DFT results

| compound | space group | system | method | lowest q = 0 optical phonon wavenumber at the r2SCAN+U level (negative for an unstable mode) [cm⁻¹] | r2SCAN+U maximum zone-center phonon frequency without the nonanalytic correction [cm⁻¹] | lowest phonon frequency at cell-doubling wave vectors (r2SCAN+U, negative if imaginary) [cm⁻¹] | r2SCAN+U most negative phonon frequency (0 if no imaginary modes) [cm⁻¹] | highest lattice vibrational frequency from r2SCAN with a Hubbard U correction [cm⁻¹] | average vibrational frequency from r2SCAN with a Hubbard U correction [cm⁻¹] | experiment |
|---|---|---|---|---|---|---|---|---|---|---|
| Li3MoF6 | P-3c1, trigonal | - | harmonic phonons (r2SCAN+U, with PBEsol+U's Born charges) | 73 | 594 | 43 | 0 | 619 | 308 | - |
| layered LCO | R-3m, rhombohedral | element: Li | r2SCAN+U, harmonic | 249 | 616 | 88 | 0 | 712 | 434 | highest zone-centre phonon 595 cm⁻¹ (rhombohedral layered, Raman spectroscopy) |